tetragonal Zn₂AuInTe₄ (space group No. 82); r2SCAN+rVV10; volume per atom: 30.4 Å3/atom
La3Pd3Se4 (space group I-43d); r²SCAN; volume per atom: 22.8 Å3/atom
monoclinic Al₄Ge₃O₁₂ (space group No. 12); HSE06; volume per atom: 9.6 Å3/atom
As2S3 (space group C2/c); r2SCAN+rVV10; volume per atom: 24.9 Å3/atom; vs experimental value: As2S3 (P21/c): volume 23.38 Å³/atom (diffraction)